Computed values

| formula | symmetry | system | observed | functional | remark | result |
|---|---|---|---|---|---|---|
| Co3Ge2 | P-6m2 | (11-20) surface, 7.7 Å film | - | DFT-PBE | - | net magnetization 0.46 μB per atom |
| calcium subnitride | R-3m, #166 | - | - | DFT-PBEsol | - | D(E) averaged from about 0.2 eV below to about 0.2 eV above E$_{F}$ 0.300 states/eV per atom; ⟨v$_{F}$⟩ 4.583 10⁵ m/s |
| ThCd$_{2}$ | P6/mmm, #191 | (11-20) surface plane, 15.1 Å film | - | r2SCAN+SOC | - | work function 3.95 eV |
| Co3PdGeSi3 | R3 | Zn substituting for Ge, 1 in 4 | - | DFT-r2SCAN | - | D(E) averaged from about 0.4 eV below to about 0.4 eV above E$_{F}$ 0.309 states/eV per atom |
| ordered Na$_{0.5}$Li$_{0.5}$TaO$_{3}$ | R3, #146 | - | - | DFT (LDA) | - | formation energy from the elements -3.01 eV/atom |
| MgCuAs | P4/nmm, #129 | (001) surface plane, 6.3 Å film | - | DFT (LDA) | doubtful: it includes the strain energy of another functional's geometry | specific surface energy 0.75 J/m² |
| aluminium arsenide | - | - | volume 22.67 Å³/atom (diffraction) | DFT-PBEsol | - | cell volume per atom 23.0 Å^3/atom |
| InGaTe5 | I-4 | - | - | DFT-PBE | doubtful: it includes the strain energy of another functional's geometry | mixing energy relative to Ga$_{2}$Te$_{5}$ and In$_{2}$Te$_{5}$ in the I4/m structure 4.398 meV atom⁻¹ |
| In$_{3}$P$_{2}$As | P3m1, #156 | neutral interstitial In, 24-atom cell | - | DFT-PBE | doubtful: the result may have an error that comes from the set-up or the analysis | maximum displacement of a host atom from its unrelaxed position 2.964 Å |
| MnFeGe$_{2}$ | P2$_{1}$, #4 | - | - | SevenNet-l3i5 (machine-learned potential) | - | cell volume per atom 13.0 Å^3/atom |
| β-Si3N4 | P63/m | (0001) surface, 7.3 Å film | Si3N4 (phase not stated): mean surface energy 1.8 J/m² (powder, clean, not oxidised) | DFT (LDA) | doubtful: it includes the strain energy of another functional's geometry | specific surface energy 3.12 J/m² |
| corundum-type diindium trioxide | R-3c, #167 | - | band gap 3.0 eV (corundum type, approximate) | HSEsol | - | calculated band-gap energy 2.34 eV |